Simulation summary

- palladium(II) iodate [#61]: r²SCAN+rVV10 volume 14.4 Å³/atom [measured: volume 14.76 Å³/atom (293 K, diffraction)]
- La₂SnO₅ [#62]: DFT-r2SCAN volume 16.4 Å³/atom
- V₄W₃Al [#47]: DFT-r2SCAN volume 14.4 Å³/atom
- In2V2O7 [Fd-3m]: r²SCAN+U+rVV10 volume 10.8 Å³/atom
- 12R-Ba₄CeMn₃O₁₂: DFT-r2SCAN volume 14.0 Å³/atom [measured: volume 13.88 Å³/atom (diffraction)]
- In₁₂Ta(PF₆)₁₁F₆ [#164]: DFT-r2SCAN volume 15.2 Å³/atom
- LiZn₂AlSe₄ [#121]: r²SCAN+rVV10 volume 22.5 Å³/atom
- Ruddlesden-Popper Sr₂ZrO₄ [#139]: r²SCAN+rVV10 volume 15.3 Å³/atom
- Cu₁₆CoIn₇O₃₂ [#1]: r²SCAN+U volume 10.2 Å³/atom
- Sc₇Al₈TiF₄₈ [#148]: DFT-r2SCAN volume 12.9 Å³/atom
- Mn₂Ge₃O₈ [#12]: r²SCAN+U+rVV10 volume 10.6 Å³/atom
- Mg₈Be₇GeTe₁₆ [#82]: HSEsol volume 27.8 Å³/atom
- Yb₂Te₅O₁₃ [#2]: DFT-r2SCAN volume 15.2 Å³/atom [measured: volume 15.00 Å³/atom (diffraction)]
- LiMn₄O₈ [#8]: r²SCAN+U volume 10.5 Å³/atom [measured: LiMn4O8 (P213): volume 10.42 Å³/atom (293 K, diffraction)]
- PrZnGeO [#129]: DFT-r2SCAN volume 19.0 Å³/atom
- W31Ru [Fm-3m]: DFT-r2SCAN volume 15.8 Å³/atom
- InBr [Cmcm]: r²SCAN+rVV10 volume 31.1 Å³/atom [measured: volume 32.67 Å³/atom (diffraction)]
- Mg₇CdIn₈Se₁₆S₄ [#156]: HSE06+D3 volume 24.0 Å³/atom
- Ir5Be6Ga [Immm]: DFT-r2SCAN volume 10.9 Å³/atom
- Nb₈Os [#139]: DFT-r2SCAN volume 17.5 Å³/atom
- rhenium tetraphosphide [#2]: DFT-r2SCAN volume 16.0 Å³/atom
- YAg₂Ga₂Al₇S₁₆ [#5]: DFT-HSE06 volume 22.5 Å³/atom
- LaNi3Cu2 [P6/mmm]: DFT-PBEsol volume 14.2 Å³/atom
- MgHgZn₂S₄ [#121]: DFT-r2SCAN volume 21.8 Å³/atom